DFT results

ScLaCrGa₆ in #216 | PET-OMat-S (machine-learned potential) (remark: without LO-TO splitting) | highest Γ-point phonon frequency: 262 1/cm
Li₃La in #221 | PBEsol (remark: without LO-TO splitting) | highest Γ-point phonon frequency: 274 1/cm
TiNb₂MoC₂ in #8 | MACE-MPA-0 (machine-learned potential) (remark: without LO-TO splitting) | highest Γ-point phonon frequency: 588 1/cm
Ga₅AlN₆ in #8 | GFN1-xTB (tight binding) (remark: without LO-TO splitting) | highest Γ-point phonon frequency: 517 1/cm
PbZnSSe in Pmm2 | PET-OMat-S (machine-learned potential) (remark: without LO-TO splitting) | highest Γ-point phonon frequency: 306 1/cm
SiSn in #51 | PET-MAD-S 1.6 (machine-learned potential) (remark: without LO-TO splitting) | highest Γ-point phonon frequency: 428 1/cm
HfZrGe₂O₈ in #82 | SevenNet-l3i5 (machine-learned potential) (remark: without LO-TO splitting) | highest Γ-point phonon frequency: 747 1/cm
C, 2D form, uniaxial strain of +2% in the sheet plane, transverse to the shortest primitive vector, no Poisson relaxation | AIREBO (force field) (remark: without LO-TO splitting) | highest Γ-point phonon frequency: 1762 1/cm
ε-InSe, biaxial ε∥ = -1.6%, (0001) plane | PET-OMAD-S+D3(BJ) (machine-learned potential) (remark: without LO-TO splitting) | highest Γ-point phonon frequency: 237 1/cm; vs experimental value: unstrained InSe (P-6m2): highest zone-centre phonon 226 cm⁻¹ (Raman scattering)
phenacite-type Ge₃N₄ | PBE (remark: without LO-TO splitting) | highest Γ-point phonon frequency: 866 1/cm; vs experimental value: Ge3N4 (Fd-3m): highest zone-centre phonon 856 cm⁻¹ (powder, Raman spectroscopy)
TaGe in #216 | CHGNet 0.3.0 (machine-learned potential) (remark: without LO-TO splitting) | highest Γ-point phonon frequency: 223 1/cm
2H-SiC in #186, biaxial ε∥ = -1%, (112̄0) plane | MACE-MPA-0 (machine-learned potential) (remark: without LO-TO splitting) | highest Γ-point phonon frequency: 859 1/cm; vs experimental value: unstrained SiC (3C (zinc blende), F-43m): highest zone-centre phonon 797.5 cm⁻¹ (292 K, FTIR reflectance)
L12 Pt₃Mn | r2SCAN (remark: without LO-TO splitting) | highest Γ-point phonon frequency: 207 1/cm
L12 Fe₃Ge | LDA (remark: without LO-TO splitting) | highest Γ-point phonon frequency: 296 1/cm
ZrSSe in #156, +2.4% strain applied along the [112̄0] axis | GFN1-xTB (tight binding) (remark: doubtful: it relaxed to a cell whose proportions differ from the given one's by over 8%; without LO-TO splitting) | highest Γ-point phonon frequency: 243 1/cm
CdZnO₂ in #156 | PBEsol (remark: without LO-TO splitting) | highest Γ-point phonon frequency: 536 1/cm
W₃MoS₆Te₂ in #6 | PET-OMAD-S+D3(BJ) (machine-learned potential) (remark: without LO-TO splitting) | highest Γ-point phonon frequency: 434 1/cm
MgCdSSe in #25, biaxial ε∥ = -2%, (001) plane | PBEsol (remark: without LO-TO splitting) | highest Γ-point phonon frequency: 334 1/cm
SrLaFe2O6 in P4/mmm | MACE-MPA-0 (machine-learned potential) (remark: without LO-TO splitting) | highest Γ-point phonon frequency: 478 1/cm
NbMoSSe₃ in #156 | GFN1-xTB (tight binding) (remark: doubtful: it relaxed to a cell whose proportions differ from the given one's by over 8%; without LO-TO splitting) | highest Γ-point phonon frequency: 350 1/cm
CoAl₃ in #221, ε = +2.4% along [111], all other strain components zero | PBEsol (remark: without LO-TO splitting) | highest Γ-point phonon frequency: 409 1/cm
MoWRh₃Co₃ in #115 | SevenNet-0 (machine-learned potential) (remark: without LO-TO splitting) | highest Γ-point phonon frequency: 206 1/cm
Hg5Se2Te3 in I-4m2 | Stillinger-Weber (force field) (remark: without LO-TO splitting) | highest Γ-point phonon frequency: 204 1/cm
ScY₂AlN₄ in #65 | PET-OMAD-S (machine-learned potential) (remark: without LO-TO splitting) | highest Γ-point phonon frequency: 676 1/cm
MgTe in #216 | PET-OMat-S (machine-learned potential) (remark: without LO-TO splitting) | highest Γ-point phonon frequency: 224 1/cm; vs experimental value: MgTe (phase not stated): zone-centre TO phonon 235 cm⁻¹ (300 K, Raman spectroscopy)
ZrTaSiGe in #25 | PET-OMat-S (machine-learned potential) (remark: without LO-TO splitting) | highest Γ-point phonon frequency: 345 1/cm
Sr2ZrNbO6 in C2/m | SevenNet-0 (machine-learned potential) (remark: without LO-TO splitting) | highest Γ-point phonon frequency: 674 1/cm
AlB2-type HfB2 in P6/mmm, at 16 GPa | PBEsol (remark: without LO-TO splitting) | highest Γ-point phonon frequency: 883 1/cm
zinc-blende ZnS in F-43m, +4.5% shear strain between [110] and [001] | PBEsol (remark: without LO-TO splitting) | highest Γ-point phonon frequency: 283 1/cm; vs experimental value: unstrained ZnS (F-43m): highest zone-centre phonon 278 cm⁻¹ (at 16 K, by Raman scattering)
CoZn₅O₆ in #8 | MACE-MPA-0 (machine-learned potential) (remark: not the ground state; without LO-TO splitting) | highest Γ-point phonon frequency: 502 1/cm
In₂PAs in #115, biaxial ε∥ = +0.8%, (110) plane | PBEsol (remark: without LO-TO splitting) | highest Γ-point phonon frequency: 294 1/cm
PbSe in Cmcm, +2.4% uniaxial strain along [100] | rev-vdW-DF2 (remark: without LO-TO splitting) | highest Γ-point phonon frequency: 138 1/cm